## orthorhombic Ba2SnGe in Amm2
HSE06 results
E_f: -0.71 eV atom⁻¹

## Li5CdCu4 in Cmmm
r2SCAN results
E_f: -0.03 eV atom⁻¹

## orthorhombic Au2NaAg5 in Cmmm
r2SCAN results
V/N: 17.7 Å³ per atom

## VCuNi in P-6m2, on the lattice of VPtNi
PBEsol results
remark: without LO-TO splitting
top zone-centre optical mode: 254 1/cm

## rhombohedral KSbSe2 in R-3m
MS0 results
electron band mass: 0.20 m0

## tetragonal Cd2GeTe4 in I-4, on the lattice of Hg2GeTe4
PBEsol results
remark: without LO-TO splitting
top zone-centre optical mode: 231 1/cm

## rhombohedral BaSrS2O8 in R-3
r2SCAN+D3(BJ)+SOC results
calculated band gap: 6.80 eV

## Ca6SnS8 in Fm-3m
SCAN results
remark: doubtful: it includes the strain energy of another functional's geometry
E_f: -2.06 eV atom⁻¹

## monoclinic Ba2BiBr in C2/m
PBEsol results
maximum phonon frequency at Γ (simulation cell): 102.7 1/cm

## cubic AlB3N4 in P-43m, -0.5% uniaxial strain along [110]
PET-OMAD-S+D3(BJ) (machine-learned potential) results
V/N: 6.9 Å³ per atom

## Sn2Ge5Si in R3m
HSE06 results
E_f: 0.12 eV atom⁻¹

## rhombohedral BaLaTe2 in R-3m, +2% biaxial strain in the (0001) plane
vdW-DF-cx results
V/N: 37.4 Å³ per atom

## monoclinic Cs2TiCl4Br2 in C2/m
r2SCAN results
remark: doubtful
electron band mass: 3.25 m0

## tetragonal Ta2Co in I4/mcm
HSE06 results
V/N: 15.2 Å³ per atom
measured: volume = 15.49 Å³/atom (diffraction)

## orthorhombic MoW2N6 in C222, at 1.5 GPa
r2SCAN+D3(BJ) results
V/N: 20.2 Å³ per atom

## Ti3Ir2NiAl3 in P-62m
PBEsol results
electronic density of states near the Fermi level (within about 0.2 eV): 0.389 states/eV per atom